{"compound": "ordered Sn0.2Ge0.8S", "space_group": "Cm", "method": "MACE-MPA-0 (machine-learned potential)", "bulk modulus K [GPa]": 38}
{"compound": "LuIn2Ga", "space_group": "P4/mmm", "method": "PET-MAD-S 1.6 (machine-learned potential)", "bulk modulus K [GPa]": 63}
{"compound": "NbZr3Si2Ge2", "space_group": "Pm", "method": "PET-MAD-S 1.6 (machine-learned potential)", "bulk modulus K [GPa]": 131}
{"compound": "MgZnHf2O6", "space_group": "R3", "method": "r2SCAN", "bulk modulus K [GPa]": 166}
{"compound": "InAl2AsSb2", "space_group": "Cm", "method": "LDA", "bulk modulus K [GPa]": 57}
{"compound": "MgZnO2", "space_group": "R-3m", "method": "MACE-MPA-0+D3(BJ) (machine-learned potential)", "bulk modulus K [GPa]": 170}
{"compound": "BaSr2Hf3O9", "space_group": "P4/mmm", "method": "MACE-MPA-0+D3(BJ) (machine-learned potential)", "bulk modulus K [GPa]": 168}
{"compound": "γ-Ge3N4", "space_group": "Fd-3m", "observed": "bulk modulus = 254 GPa (room-temperature compression curve)", "method": "PET-OMat-S (machine-learned potential)", "bulk modulus K [GPa]": 210}